Calculated properties

At the DFT-PBEsol level, a (10-10) film of gallium nitride (≈14 Å thick, Ga → Al substitution at the outermost Ga sites) shows an ionization energy of 5.50 eV.
According to DFT-PBE, the (100) surface of HfSnO4 (space group Cmmm) (13.7 Å film) has an ionization energy of 7.46 eV.
At the DFT-PBEsol level, the (11-20) surface of rhombohedral Pb<sub>4</sub>GeSeTe<sub>4</sub> (space group R3m) (thickness t = 6.6 Å) shows an ionization energy of 4.62 eV.
At the DFT-PBEsol level, the (10-10) surface of hexagonal magnesium telluride (space group P6<sub>3</sub>mc) (thickness t = 3.9 Å) shows an ionization energy of 5.84 eV.
At the DFT-PBE level, the (11-20) surface of trigonal PbSiC<sub>2</sub> (space group P3m1) (thickness t = 6.8 Å) shows an ionization energy of 4.72 eV.
Measurements on SiO2 (amorphous) find an ionisation energy of 9.4 eV. At the DFT-r2SCAN level, the (010) surface of orthorhombic silica (space group Pna2<sub>1</sub>) (thickness t = 7.1 Å) shows an ionization energy of 8.23 eV.
According to DFT-PBE, the (100) surface of orthorhombic Al<sub>3</sub>P<sub>2</sub>As (space group Pmn2<sub>1</sub>) (thickness t = 7.9 Å) has an ionization energy of 5.63 eV.
According to DFT-PBEsol, the (11-20) surface of trigonal TiSiC<sub>2</sub> (space group P3m1) (thickness t = 8.1 Å) has an ionization energy of 4.38 eV.
At the optB88-vdW level, a sheet of Bi2Sb2S3Te3 (space group C2/m) (1 layer) shows an ionization energy of 5.67 eV.
At the PBE0@PBE level, the (001) surface of PbCl2-type barium bromide (thickness t = 14.8 Å) shows an ionization energy of 7.53 eV.
In the lab, the (111) surface of Cu2O (Pn-3m) shows an ionisation energy of 5.78 eV ((111) face, 90 K, 6 eV laser photoemission). According to revPBE, the (111) surface of cubic copper(I) oxide (space group Pn-3m) (thickness t = 9.8 Å) has an ionization energy of 4.60 eV.
According to DFT-PBEsol, a sheet of HgGeCl<sub>6</sub> has an ionization energy of 7.46 eV.
According to DFT-PBEsol, a sheet of Ga<sub>6</sub>Te<sub>3</sub>Se<sub>2</sub>S (remark: doubtful) has an ionization energy of 4.99 eV.
At the DFT-PBEsol level, a neutral nickel monovacancy in a sheet of nickel dioxide (-1.5% in-plane biaxial strain, 36-atom supercell) shows an ionization energy of 7.99 eV.
According to HSE06@PBE, the (111) surface of fluorite-type barium fluoride (thickness t = 10.8 Å) has an ionization energy of 9.00 eV.
At the DFT-HSE06 level, the (11-20) surface of trigonal Al<sub>2</sub>NP (space group P3m1) (thickness t = 10.5 Å) shows an ionization energy of 5.50 eV.
At the vdW-DF-cx level, the (11-20) surface of rhombohedral AgLiCl<sub>2</sub> (space group R3m) (thickness t = 4.0 Å) shows an ionization energy of 6.52 eV.
When GaS (P63/mmc) is measured, the ionisation energy is 6.5 eV (ultraviolet photoemission in ultrahigh vacuum). At the HSE06@PBE level, a sheet of rhombohedral gallium(II) sulfide (space group R3m) (3L) shows an ionization energy of 6.27 eV.
At the optB88-vdW level, a neutral boron monovacancy in a sheet of boron nitride (+1.6% in-plane biaxial strain, 32-atom supercell) shows an ionization energy of 6.20 eV.
According to HSE06@PBE, the (010) surface of orthorhombic ordered Si<sub>0.5</sub>Ge<sub>0.5</sub>O<sub>2</sub> (space group Cmmm) (thickness t = 9.3 Å) has an ionization energy of 8.91 eV.
At the revPBE level, the (110) surface of Zn2SO (space group P4/mmm) (7.1 Å film) shows an ionization energy of 4.88 eV.
At the DFT-HSE06 level, a sheet of orthorhombic ordered W<sub>0.5</sub>Mo<sub>0.5</sub>O<sub>3</sub> (space group Amm2) (1 monolayer) (remark: doubtful) shows an ionization energy of 9.09 eV.
At the DFT (LDA) level, the (10-10) surface of hexagonal ordered Mg<sub>0.5</sub>Zn<sub>0.5</sub>Se (space group P6<sub>3</sub>mc) (thickness t = 10.8 Å) shows an ionization energy of 6.00 eV.
According to HSE06@PBE, the (100) surface of tetragonal ordered Sn<sub>0.5</sub>Si<sub>0.5</sub>O<sub>2</sub> (space group P-42<sub>1</sub>m) (thickness t = 6.7 Å) has an ionization energy of 9.01 eV.